Simulation summary

Rb2LiFeO4 in #5
functional: PBE
calculated density: 3.71 g/cm3
energy above the convex hull of competing phases: -2 meV per atom
E_coh: 4.07 eV/atom

zinc aluminate spinel
functional: r²SCAN
orientationally averaged coefficient of linear thermal expansion αL at 300 K from fully quasiharmonic r²SCAN calculations: 5.8 ppm/K
fraction of the positive contribution to thermal expansion canceled by modes with negative Grüneisen parameters at 300 K (r2SCAN): 0.0 %
observed: linear thermal expansion coefficient 8.72 10⁻⁶/K (298 to 1273 K)

TiCoSi in #62
functional: r²SCAN
maximum local magnetic moment: 0.67 Bohr magnetons
Js: 0.25 T
abs(P(EF)): 16 %
FM stabilisation energy against the most favourable competing order: 15 meV per magnetic atom

NiMnF4 in #14
functional: r2SCAN+U
cell volume per atom: 12 A^3/atom

Sr2Nb3O9 in #123
functional: r²SCAN
E_f: -3.1 eV/atom

Cd(OH)F·H2O in Cm
functional: r2SCAN+D4
magnetic moment: 0.0 μ_B/atom

Hf4Sb2O13 in Ima2
functional: r2SCANh
E_f: -2.9 eV/atom

half-Heusler TiRhBi
functional: r²SCAN
calculated density: 9.88 g/cm3
energy above the convex hull of competing phases: -60 meV per atom
E_coh: 4.74 eV/atom

RbLuI4 in #13
functional: HSEsol
cell volume per atom: 48 A^3/atom

TlAl2TeBr5 in #1
functional: HSEsol
E_f: -1.1 eV/atom

SiAs2 in Pnnm
functional: r2SCAN+rVV10
cell volume per atom: 19 A^3/atom
observed: SiAs2 (Pa-3): volume 18.21 Å³/atom (diffraction)

SrMn2O4 in #11
functional: r2SCAN+U+rVV10
calculated smallest direct gap: 1.72 eV

Co2RhO6 in #162
functional: r²SCAN
calculated density: 5.47 g/cm3
energy above the convex hull of competing phases: 168 meV per atom
E_coh: 4.44 eV/atom
D(EF): 0.44 per eV per atom

Ca2Mn2CoAs3 in #63
functional: r²SCAN
cell volume per atom: 21 A^3/atom

Pt2MnGa in #139, transition: Curie
functional: r2SCAN linear response, Monte Carlo
Curie point from linear-response theory: 389 K

Mn2Ni4InSn in #166
functional: r²SCAN
cell volume per atom: 14 A^3/atom